| Formula | Symmetry | Case | Functional | Remark | Result | experiment |
|---|---|---|---|---|---|---|
| PbSnTe2 | R3m | +2.4% uniaxial strain along [1-100] | r²SCAN | - | computed bandgap energy 0.58 eV | - |
| HfSe₂ | P2₁/c | - | r²SCAN+D3(BJ)-ATM | - | computed bandgap energy 0.87 eV | HfSe2 (P-3m1): band gap 1.1 eV |
| MgAg2Cu | I4/mmm | - | HSE06 | - | computed bandgap energy 0.00 eV | - |
| Sn₂CaS₃ | I4/mmm | - | PBEsol | - | shear modulus (VRH average) 33.20 GPa; aggregate Young's modulus Y (VRH) 84.19 GPa; elastic modulus C11 106.6 GPa; elastic modulus C12 58.07 GPa; elastic modulus C13 17.00 GPa; elastic modulus C33 146.4 GPa | - |
| Ga₂YGe₂ | P3̄m1 | in the YAl₂Ge₂ lattice | r²SCAN | - | density of states within about 0.2 eV of the Fermi energy 0.332 states/eV per atom; direction-averaged Drude plasma frequency 4.736 eV; intraband plasma frequency ωp (E ∥ ab) 5.352 eV; ħω_p,c 3.164 eV; ρ0λ averaged over transport directions 17.44 10⁻¹⁶ Ω m²; ρ0λ within the basal plane 14.09 10⁻¹⁶ Ω m² | - |
| MoSrO₄ | C2/c | in the HgMoO₄ lattice | r²SCAN+D3(BJ)-ATM | without LO-TO splitting | ω_max(Γ) 894 1/cm | unstrained MoSrO4 (I41/a): highest zone-centre phonon 887 cm⁻¹ (powder, Raman) |
| PbSnGe₂ | Pmc2₁ | - | PBEsol | - | calculated density 6.524 g/cm³; ⟨dNN⟩ 2.667 Å; cell length a 4.375 Å; b-axis length 7.599 Å; c-axis length 7.214 Å; average of the 4 shortest interatomic distances from the Pb site 2.725 Å | - |
| Ga₃CuY₂ | Cm | - | HSE06 | doubtful: it includes the strain energy of another functional's geometry | formation energy from the elements -0.67 eV atom⁻¹ | - |
| Ag₃SbO₄ | P4̄3n | - | optB88-vdW | - | density of states within about 0.4 eV of the Fermi energy 0.413 states/eV per atom | - |
| diamond cubic Sn | - | - | GFN1-xTB (tight binding) | - | atomic volume 34.4 Å³ per atom | volume 34.19 Å³/atom (diffraction) |
| SrZnO2 | R-3m | - | r²SCAN | without LO-TO splitting | ω_max(Γ) 769 1/cm | - |
| Al₅Ga₂As₅P₂ | R3m | - | r²SCAN | - | calculated density 3.810 g/cm³; ⟨dNN⟩ 2.417 Å; cell length a 3.970 Å; c-axis length 68.10 Å; average of the 4 shortest interatomic distances from the P site 2.400 Å | - |
| NaLiSeO4 | I-4 | - | PBEsol | - | static εr 4.8 | - |
| BaLa2ZnSe5 | I4/mcm | - | HSE06 | - | computed Eg^dir 1.658 eV | - |
| Ta3Co2Rh3 | Cmmm | - | SevenNet-0 (machine-learned potential) | - | transverse elastic wave velocity in the polycrystal 1.584 km s⁻¹; θD from elastic constants 218.7 K | - |
| IrGe | R-3m | - | r²SCAN | - | ρ0λ within the basal plane 7.335 10⁻¹⁶ Ω m²; (ρλ)_c 19.25 10⁻¹⁶ Ω m² | - |